chalcopyrite AgInTe2 / optB88-vdW / computed band gap: 0.0 eV [experimental value: band gap 1.0 eV]
chalcopyrite MgSiP2 (space group I-42d) / HSE06+D3 / computed band gap: 1.9 eV [experimental value: band gap 2.2 eV]
chalcopyrite CuGaTe2 / r²SCAN, corrected for spin-orbit coupling / computed band gap: 0.6 eV [experimental value: band gap 1.23 eV (chalcopyrite)]
CaAlSiN3 (space group Cc), on the r2SCAN structure / QSGW with the vertex / computed band gap: 6.2 eV [experimental value: CaAlSiN3 (orthorhombic, Cmc21): band gap 4.91 eV]
CsBiGeS4 (space group P21/c), on the r2SCAN+rVV10 structure / r²SCAN0 / computed band gap: 3.4 eV [experimental value: CsBiGeS4 (monoclinic): band gap 2.28 eV]
KY(TeO3)2 (space group Pnma), on the r2SCAN structure / DD-RSH-CAM with spin-orbit coupling / computed band gap: 5.7 eV
AgTe (space group Pnma), on the r2SCAN structure / HSE06 with spin-orbit coupling / computed band gap: 0.7 eV [experimental value: band gap 0.73 eV (orthorhombic)]
1T-ZrS2, on the r2SCAN+rVV10 structure / PBE0 / computed band gap: 2.4 eV [experimental value: band gap 1.7 eV]
SrSn2Se4 (space group Fdd2) / r²SCAN0 (remark: it relaxed far from the starting structure) / computed band gap: 2.9 eV
Pb4(BO3)2(SO4) (space group P21/c), on the r2SCAN structure / HSE / computed band gap: 4.2 eV [experimental value: band gap 4.03 eV (monoclinic)]
ZrCl3 (space group P63/mcm) / HSE06+D3 / computed band gap: 1.1 eV
PbCuAsS3 (space group Pmn21) / r²SCAN, corrected for spin-orbit coupling / computed band gap: 0.6 eV [experimental value: band gap 1.33 eV (295 K)]
TlPbI3 (space group Cmcm), on the r2SCAN+rVV10 structure / HISS / computed band gap: 3.0 eV [experimental value: band gap 2.23 eV (powder, 295 K, diffuse reflectance)]
melilite-type Sr2MgSi2O7 / SCAN / computed band gap: 5.2 eV [experimental value: optical gap 7.29 eV (powder, 10 K, host exciton peak in synchrotron VUV excitation spectrum)]
pyrite-type PtAs2 / r²SCAN+D4 / computed band gap: 0.4 eV [experimental value: band gap 0.8 eV (thermal gap)]
Cd4As2Br3 (space group Pa-3), on the r2SCAN+rVV10 structure / HSE / computed band gap: 1.9 eV
La10OSe14 (space group I41/acd) / optB88-vdW / computed band gap: 1.6 eV
half-Heusler HoNiSb / BLYP (remark: 4f levels left out) / computed band gap: 0.3 eV [experimental value: band gap 0.15 eV (thermal activation gap)]
xenotime TbPO4 / revTPSS (remark: 4f levels left out) / computed band gap: 6.2 eV
KNbO3 (space group Pm-3m) / r²SCAN+D3 / computed band gap: 2.0 eV
trigonal Mg3Sb2, on the r2SCAN+rVV10 structure / DD-RSH-CAM (remark: without spin–orbit coupling, which may invert its bands) / computed band gap: 0.6 eV [experimental value: band gap 0.8 eV]
rutile MgF2 / rev-vdW-DF2 / computed band gap: 6.9 eV [experimental value: band gap 12.0 eV]
K3Cu3Th2S7 (space group Cmcm) / PBE0 / computed band gap: 3.1 eV [experimental value: optical gap 2.49 eV (at an unstated temperature, by optical spectroscopy)]
TlAsS2 (space group P21/c), on the r2SCAN+rVV10 structure / LC-ωPBE / computed band gap: 6.5 eV [experimental value: band gap 2.25 eV (lorandite, single crystal, polarized optical spectroscopy)]